DFT results

| Crystal | Space group | Case | Theory | Remark | Result | observed |
|---|---|---|---|---|---|---|
| Ge3C2 | Imm2 | (110) surface, 4.9 Å film | PBEsol | - | surface energy 1.7 J/m² | - |
| Pt2STe3 | #12 | sheet, 1L | r2SCAN+D3(BJ) | - | formation energy -0.3 eV per atom | - |
| Ti6TaCo5 | Immm | (001) surface, 18.9 Å film | r2SCAN | doubtful | surface energy 2.3 J/m² | - |
| Ge3P4 | P-43m | neutral Ge-on-P antisite, 28-atom cell | PBEsol | - | computed gap between filled and empty levels 0.000 eV | - |
| FeRh2Pt9 | P4/mmm | Ru substituting for Fe, 1 in 4 | r2SCAN | doubtful | net spin moment of the cell 28.54 μB | - |
| Zr3RuFe2 | P4/mmm | (101) surface, 12.0 Å film | r2SCAN | doubtful | surface energy 2.2 J/m² | - |
| KPPb | #186 | - | HSE06 | - | computed widest gap near the Fermi level 0.883 eV; computed gap between filled and empty levels 0.883 eV | - |
| GaIn4Sc5 (101) surface | #123 | 9.4 Å thick | MS1 | doubtful | density of states within about 0.2 eV of the Fermi level 0.852 states/eV per atom | - |
| MgSe3Zn2 (100) surface | #119 | 8.1 Å thick | HSE06 | - | ionization potential 6.5 eV | - |
| CoPt2W (100) surface | #139 | 7.5 Å thick | MACE-MPA-0 (machine-learned potential) | - | surface energy 2.2 J/m² | - |
| SC16 gallium arsenide (001) surface | #205 | 10.4 Å thick | PBEsol | - | surface energy 0.5 J/m² | GaAs (zinc-blende, F-43m): surface energy 0.86 J/m² ((110) face) |
| GaS6Y3 | #36 | - | DD-r2SCANH | - | computed widest gap near the Fermi level 3.537 eV; computed gap between filled and empty levels 3.537 eV | band gap 2.88 eV (powder, optical absorption edge) |